Computed values

MnPr2Ge3 (Fmmm, #69); GGA-PBE; V/N: 22.6 Å3/atom
Nb2ZrPb3O9 (Pm, #6); GGA-PBEsol; V/N: 13.6 Å3/atom
MgCd2ZnO4 (Amm2), -3.6% biaxial strain in the (001) plane; MACE-MPA-0 (machine-learned potential); V/N: 14.1 Å3/atom
Sn2In2Ag (I4/mmm, #139); LDA; V/N: 23.4 Å3/atom
NbTiC2 (R-3m, #166); GGA-PBE; V/N: 10.8 Å3/atom
CdHgPBr (Pmm2), +1.5% uniaxial strain along [010]; MACE-MPA-0 (machine-learned potential); V/N: 31.1 Å3/atom
AlNb (P4/mmm, #123); SevenNet-l3i5 (machine-learned potential); V/N: 16.8 Å3/atom
BaAg2SnS4 (I222); GGA-PBEsol; V/N: 24.2 Å3/atom; vs experiment: volume 24.78 Å³/atom (diffraction)
AlYN2 (P4/mmm, #123); PW91; V/N: 12.2 Å3/atom
La4InSnSi4 (P4/m), at 3 GPa; r²SCAN; V/N: 24.5 Å3/atom
TaNF (P3m1, #156); rev-vdW-DF2; V/N: 13.4 Å3/atom
NbTaLi2O6 (P4/m, #83); GGA-PBEsol; V/N: 11.3 Å3/atom
ZnSiO3 (Cm, #8); MACE-MPA-0 (machine-learned potential); V/N: 10.5 Å3/atom; vs experiment: ZnSiO3 (C2/c): volume 11.05 Å³/atom (diffraction)
rhombohedral GeSe; rev-vdW-DF2; V/N: 23.0 Å3/atom; vs experiment: GeSe (Pnma): volume 22.91 Å³/atom (diffraction)
WTaCB (P-6m2, #187); GGA-PBE; V/N: 13.2 Å3/atom
Rb2CrF6 (Fm-3m), +2% biaxial strain in the (001) plane; GGA-PBEsol; V/N: 17.2 Å3/atom; vs experiment: unstrained Rb2CrF6 (Fm-3m): volume 17.20 Å³/atom (diffraction)